| Crystal | Symmetry | Case | measured | Theory | Volume [Å^3/atom] |
|---|---|---|---|---|---|
| BeTe | F-43m | +3.6% biaxial strain in the (110) plane | - | PBE+D4 | 23 |
| WTaCuAl5 | P4/mmm | - | - | PBEsol | 15 |
| SiC (silicon carbide) | P3m1 | (0001) plane strained biaxially by -1.5% | unstrained SiC (R3m): volume = 10.36 Å³/atom (diffraction) | PBEsol | 10 |
| B2AsSb | P-4m2 | - | - | PBEsol | 16 |
| ordered ZnTe0.25S0.75 | P-43m | - | - | PBEsol | 21 |
| TaNbN | P4/nmm | - | - | WC | 13 |
| NbP (niobium phosphide) | P-6m2 | - | - | vdW-DF-C09 | 16 |
| BN | P-6m2 | - | BN (F-43m): volume = 5.91 Å³/atom (diffraction) | GFN1-xTB (tight binding) | 9 |
| fcc platinum | - | - | volume = 15.09 Å³/atom (diffraction) | r²SCAN | 15 |
| Rb4IF3 | Pm-3m | - | - | PBEsol | 33 |
| AlB2-type MgB2 | P6/mmm | -1% uniaxial strain along [11-20] | unstrained MgB2 (P6/mmm): volume = 9.68 Å³/atom (diffraction) | r²SCAN | 9 |
| LaAlGe (lanthanum aluminum germanide) | I4_1md | (001) plane strained biaxially by +2.4% | unstrained LaAlGe (I41md): volume = 23.23 Å³/atom (diffraction) | revPBE | 25 |
| fluorite CdF2 | Fm-3m | - | volume = 13.03 Å³/atom (diffraction) | r²SCAN | 13 |
| GeIn | Pm-3m | - | - | PBE | 23 |
| face-centered cubic aluminum | - | - | volume = 16.60 Å³/atom (diffraction) | SevenNet-l3i5 (machine-learned potential) | 16 |
| beta-silver iodide | - | pressurized to 2 GPa | AgI (P63mc) at ambient pressure: volume = 34.03 Å³/atom (diffraction) | GFN1-xTB (tight binding) | 34 |
| cubic titanium carbide | - | (001) plane strained biaxially by +1.2% | unstrained TiC (Fm-3m): volume = 10.13 Å³/atom (diffraction) | MEAM (force field) | 11 |
| wurtzite gallium nitride | - | uniaxial strain ε = -3% along [0001] | unstrained GaN (P63mc): volume = 11.52 Å³/atom (diffraction) | PBEsol | 11 |
| wurtzite indium nitride | P6_3mc | pressurized to 4.5 GPa | InN (P63mc) at ambient pressure: volume = 15.39 Å³/atom (diffraction) | PBE | 16 |
| HgTe | F-43m | at 8 GPa | HgTe (F-43m) at ambient pressure: volume = 34.01 Å³/atom (diffraction) | PBEsol+D3(BJ) | 29 |
| Ti | P6/mmm | - | Ti (P63/mmc): volume = 17.66 Å³/atom (diffraction) | EAM (force field) | 18 |
| γ-TiAl | P4/mmm | at 10 GPa | - | PBEsol | 15 |
| TaNbCN | P3m1 | - | - | LDA | 13 |
| alpha-germanium telluride | - | - | GeTe (Fm-3m): volume = 27.27 Å³/atom (diffraction) | r²SCAN | 28 |
| rock-salt magnesium oxide | - | - | volume = 9.34 Å³/atom (diffraction) | PBE+D3 | 10 |
| B2 YZn | Pm-3m | +1% biaxial strain in the (001) plane | unstrained YZn (Pm-3m): volume = 22.90 Å³/atom (diffraction) | PBEsol | 22 |
| Li3In2 | R-3m | - | volume = 19.18 Å³/atom (diffraction) | RPBE | 20 |
| Nb2AlC MAX phase | - | pressurized to 4 GPa | - | PET-OMAD-S (machine-learned potential) | 14 |
| rock-salt silver bromide | - | - | volume = 24.04 Å³/atom (diffraction) | GFN1-xTB (tight binding) | 25 |
| WC-type niobium nitride | - | - | volume = 10.44 Å³/atom (diffraction) | PET-OMAD-S (machine-learned potential) | 11 |
| AlB2-type NbB2 | P6/mmm | -1% uniaxial strain along [11-20] | - | r²SCAN | 9 |
| fcc La | Fm-3m | - | volume = 37.03 Å³/atom (diffraction) | PET-OMAD-S (machine-learned potential) | 34 |